Simulation summary

PET-MAD-S 1.6 (machine-learned potential) run on Sc3AlN4 [P4/mmm] finished: atomic volume = 10.6 Å³ per atom
DFT-PBEsol run on indium bismuthide (InBi) [P4/nmm] finished: atomic volume = 29.2 Å³ per atom; vs observed: volume 29.88 Å³/atom (diffraction)
PET-OMAD-S (machine-learned potential) run on Ta3Nb3Pb2 [R32] finished: C44 = 60.83 GPa
DFT-PBEsol run on Pb2GeSTe2 [P3m1] finished: atomic volume = 28.2 Å³ per atom
PET-OMat-S (machine-learned potential) run on Cd2SnSiO6 [R3], (10-10) plane strained biaxially by -3.6% finished: atomic volume = 11.6 Å³ per atom
PBE0 run on BeZn3S4 [R3m] finished: calculated direct gap E_g,dir = 4.597 eV
PET-OMAD-S (machine-learned potential) run on GaAlAsSb [P3m1] finished: C44 = 24.56 GPa, Poisson's ratio (Hill) = 0.276, empirically estimated Vickers hardness = 4.314 GPa, longitudinal wave speed c_L in a polycrystal = 4.431 km/s, transverse acoustic velocity v_T in polycrystalline form = 2.465 km/s, elastic Debye temperature θ_D = 276.2 K
DFT-PBE run on Ta3Mn5B2 [P4/mbm] finished: enthalpy of formation = -0.37 eV/atom